With GGA-PBEsol, we obtain for AgIn2Sn [Cm] a cell volume per atom of 23 A^3/atom.

Calculations on rhombohedral Al4C3 [R-3m] (-3% biaxial strain in the (10-10) plane) with GGA-PBEsol yield a cell volume per atom of 11 A^3/atom. In the lab, unstrained Al4C3 (R-3m) shows a volume of 11.42 Å³/atom (diffraction).

With GGA-PBEsol, we obtain for ordered In2STe1.5Se0.5 [P1] (+1% biaxial strain in the (010) plane) a cell volume per atom of 31 A^3/atom.

With OFR2, we obtain for Ge2LaMgPt [I-4m2] a cell volume per atom of 20 A^3/atom.

Calculations on β-GaS [P63/mmc] (+3% uniaxial strain along [11-20]) with HSE06+D3 yield a cell volume per atom of 22 A^3/atom. In experiments on unstrained GaS (P63/mmc), the volume is 21.57 Å³/atom (diffraction).

Calculations on ordered Mg0.25Cd0.5Hg0.25O [Cmmm] with SevenNet-l3i5 (machine-learned potential) yield a cell volume per atom of 13 A^3/atom.

Calculations on AlHg3La [I4mm] (+1% biaxial strain in the (001) plane) with DFT-LDA yield a cell volume per atom of 23 A^3/atom.

Calculations on Al2Ga3InP6 [P3m1] with r2SCAN meta-GGA yield a cell volume per atom of 21 A^3/atom.

With GGA-PBEsol, we obtain for Mg2ScY3 [P4/mmm] (-1.5% uniaxial strain along [100]) a cell volume per atom of 27 A^3/atom.

With OFR2, we obtain for CGe6Sn [P3m1] a cell volume per atom of 21 A^3/atom.

Calculations on ordered TaSi1.5Ge0.5C2 [I-4m2] with HSE06 hybrid DFT yield a cell volume per atom of 14 A^3/atom.

Calculations on ordered Mg0.4Zn0.6O [I4/mmm] with GGA-PBEsol yield a cell volume per atom of 10 A^3/atom.

Calculations on LiLuZn [P-62m] with r²SCAN+SOC yield a cell volume per atom of 20 A^3/atom.

Calculations on Au5Pd3Pt4 [Cm] with EAM (force field) yield a cell volume per atom of 16 A^3/atom.

Calculations on fluorite-type SrCl2 [Fm-3m] (-1.5% biaxial strain in the (001) plane) with optB88-vdW yield a cell volume per atom of 28 A^3/atom. In experiments on unstrained SrCl2 (Fm-3m), the volume is 28.30 Å³/atom (diffraction).

With PBEsol+D3, we obtain for Ba2MgF6 [I4/mmm] (+1.5% biaxial strain in the (001) plane) a cell volume per atom of 15 A^3/atom.

With r2SCAN meta-GGA, we obtain for C6NbTa4V [P3m1] a cell volume per atom of 11 A^3/atom.

With revPBE0, we obtain for stannite Cu2CdSnS4 [I-42m] (at 6 GPa) a cell volume per atom of 20 A^3/atom.

With vdW-DF3-opt1, we obtain for AuBiOTe [Cmme] (at 4.5 GPa) a cell volume per atom of 20 A^3/atom.

With SCAN+rVV10, we obtain for ordered Ge0.5Si2.5C [Pmm2] a cell volume per atom of 15 A^3/atom.

Calculations on Ca2LaLu [P4mm] with r²SCAN+D3(BJ) yield a cell volume per atom of 37 A^3/atom.

Calculations on LaPSeSr [R3m] (+1.6% biaxial strain in the (0001) plane) with GGA-PBEsol yield a cell volume per atom of 29 A^3/atom.

Calculations on Ga2STe4 [C2/m] with rVV10 yield a cell volume per atom of 31 A^3/atom.

With DFT-LDA, we obtain for Mg3N2 [R-3c] a cell volume per atom of 12 A^3/atom.